{"formula": "BaNiSe2 (barium nickel selenide)", "sg": "R-3m, rhombohedral", "case": "+1% biaxial strain in the (0001) plane", "xc": "SevenNet-l3i5 (machine-learned potential)", "energy relative to the unstrained cell [meV/atom]": 1.074, "mean in-plane stress, positive in tension [GPa]": 0.700}
{"formula": "Pb2SbVO6", "sg": "Pmm2, orthorhombic", "case": "-0.5% uniaxial strain along [010]", "xc": "DFT-PBEsol", "magnetic moment [μB per atom]": 0.1}
{"formula": "Mg3Al4", "sg": "C2/m", "case": "+2% biaxial strain in the (001) plane", "xc": "rev-vdW-DF2", "density of states at the Fermi level [states/eV per atom]": 0.399}
{"formula": "GeBiSbTe4", "case": "freestanding sheet, +1.5% uniaxial strain along a shortest lattice vector", "xc": "DFT-PBEsol", "lattice constant a [Å]": 4.291, "lattice constant b [Å]": 7.302, "mean distance to the nearest neighbour [Å]": 2.953, "height between the outermost atoms [Å]": 10.99, "shortest distance from Te to its first shell of neighbours [Å]": 2.794, "longest distance from Te to its first shell of neighbours [Å]": 3.226}
{"formula": "Pb4SSeTe2", "sg": "Pm, monoclinic", "xc": "PET-OMAD-S (machine-learned potential)", "remark": "without LO-TO splitting", "highest zone-center phonon [cm⁻¹]": 189}
{"formula": "Pt4CuAl10 intermetallic", "sg": "I4/mmm, tetragonal", "case": "-1.2% uniaxial strain along [110]", "xc": "EAM (force field)", "volume [Å³ per atom]": 17}
{"formula": "AgCu7O4 (silver copper oxide)", "sg": "R-3m, rhombohedral", "case": "-4.5% uniaxial strain along [1-100]", "xc": "PET-OMat-S+D3(BJ) (machine-learned potential)", "volume [Å³ per atom]": 13}
{"formula": "HfCrN2 (hafnium chromium nitride)", "sg": "P-6, hexagonal", "case": "on the lattice of HfMoN2", "xc": "TPSS", "calculated band gap [eV]": 0.0}
{"formula": "Na2KS3 (sodium potassium sulfide)", "sg": "Amm2, orthorhombic", "xc": "PET-MAD-S 1.6 (machine-learned potential)", "lowest optical phonon at the zone centre (negative if imaginary) [cm⁻¹]": 57.52}
{"formula": "NaSn2", "sg": "I4/mmm", "case": "on the lattice of NaIn2", "xc": "DFT-PBEsol", "remark": "without LO-TO splitting", "highest zone-center phonon [cm⁻¹]": 156}
{"formula": "Li5TaO5 (lithium tantalum oxide)", "sg": "C2/m, monoclinic", "xc": "DFT-HSE06", "calculated band gap [eV]": 5.2}
{"formula": "Na3Mn2TaO6 (sodium manganese tantalum oxide)", "sg": "Fddd, orthorhombic", "xc": "PBE+U", "formation energy [eV per atom]": -2.4}
{"formula": "Ni4N (nickel nitride)", "sg": "P-43m, cubic", "case": "+2% biaxial strain in the (001) plane, other dimensions held", "xc": "DFT (LDA)", "calculated band gap [eV]": 0.0}
{"formula": "Hg2NaAlAs2", "sg": "Ibam", "xc": "DFT-PBE", "formation energy [eV per atom]": -0.2}
{"formula": "Ga3AlO6", "sg": "Cm", "xc": "WC", "hole mass (harmonic mean over directions) [m_e]": 3.361}
{"formula": "RuCoCuAl3 intermetallic", "sg": "Amm2, orthorhombic", "case": "+2.4% uniaxial strain along [100]", "xc": "DFT-PBE", "magnetic moment [μB per atom]": 0.1}
{"formula": "cubic ZrC", "expt.": "C44 = 159.3 GPa (rock salt, single crystal)", "xc": "DFT-PBEsol", "elastic constant C44 [GPa]": 158.2}
{"formula": "TiTaO4 (titanium tantalum oxide)", "sg": "P-4m2, tetragonal", "xc": "DFT-PBE", "density of states within about 0.2 eV of the Fermi level [states/eV per atom]": 0.693, "spin polarisation near the Fermi level [%]": 83.68, "largest spin moment on one atom [μB]": 0.554}
{"formula": "NiAl6 intermetallic", "sg": "R-3m, rhombohedral", "case": "-3.6% biaxial strain in the (0001) plane", "xc": "EAM (force field)", "volume [Å³ per atom]": 15}
{"formula": "Janus SnSSe", "sg": "P3m1", "case": "-2.4% biaxial strain in the (0001) plane", "xc": "PBE+D3(BJ)", "static dielectric constant": 17}
{"formula": "InGa2Bi3 intermetallic", "sg": "P3m1, trigonal", "case": "-0.8% biaxial strain in the (0001) plane", "xc": "SevenNet-l3i5 (machine-learned potential)", "energy relative to the unstrained cell [meV/atom]": 0.840, "mean in-plane stress, positive in tension [GPa]": -0.470}
{"formula": "HfPtS4 (hafnium platinum sulfide)", "sg": "P2/m, monoclinic", "case": "-3.6% biaxial strain in the (100) plane, other dimensions held", "xc": "rev-vdW-DF2", "mean distance to the nearest neighbour [Å]": 2.435, "shortest distance from Hf to its first shell of neighbours [Å]": 2.508, "longest distance from Hf to its first shell of neighbours [Å]": 2.515}
{"formula": "Hf4SSe7", "sg": "Cm, monoclinic", "case": "+2.4% biaxial strain in the (100) plane, other dimensions held", "xc": "MACE-MPA-0+D3(BJ) (machine-learned potential)", "energy relative to the unstrained cell [meV/atom]": 10.72, "mean in-plane stress, positive in tension [GPa]": 2.879}
{"formula": "Na2TaNbO6", "sg": "R3", "case": "-2% biaxial strain in the (0001) plane", "xc": "SevenNet-l3i5 (machine-learned potential)", "energy relative to the unstrained cell [meV/atom]": 9.180, "mean in-plane stress, positive in tension [GPa]": -5.547}
{"formula": "wurtzite AlN", "sg": "P63mc", "case": "-2.4% uniaxial strain along [11-20], other dimensions held", "xc": "r²SCAN+D3(BJ)", "electron effective mass [electron masses]": 0.32}
{"formula": "Pb2ZrTiO6 (lead zirconium titanium oxide)", "sg": "Pmm2, orthorhombic", "case": "-2.25% biaxial strain in the (001) plane", "xc": "DFT-PBEsol", "remark": "doubtful", "electron effective mass [electron masses]": 1.06}
{"formula": "B1 LiCl", "case": "-1% biaxial strain in the (001) plane", "xc": "DFT-r2SCAN", "electron effective mass [electron masses]": 0.47}
{"formula": "MgZnSn2O6 (magnesium zinc tin oxide)", "sg": "R3, rhombohedral", "xc": "MACE-MPA-0 (machine-learned potential)", "volume [Å³ per atom]": 12}
{"formula": "Be2Ge", "sg": "Fm-3m", "case": "+1.5% biaxial strain in the (110) plane", "xc": "DFT-PBE", "volume [Å³ per atom]": 13}
{"formula": "Pd2SeTe", "sg": "P-6m2, hexagonal", "xc": "LAK", "remark": "doubtful: it includes the strain energy of another functional's geometry", "formation energy [eV per atom]": -0.2}
{"formula": "corundum-type Ga2O3", "expt.": "density = 6.44 g/cm³ (α, X-ray density), a = 4.981, c = 13.433 Å (295 K, powder X-ray diffraction)", "xc": "DFT-PBE", "density [g/cm³]": 6.173, "mean distance to the nearest neighbour [Å]": 1.953, "lattice constant a [Å]": 5.062, "lattice constant c [Å]": 13.63, "mean distance from the Ga site to its 6 nearest neighbours [Å]": 2.030}
{"formula": "BAl7N8", "sg": "Pm, monoclinic", "xc": "PBEsol0", "calculated band gap [eV]": 5.9}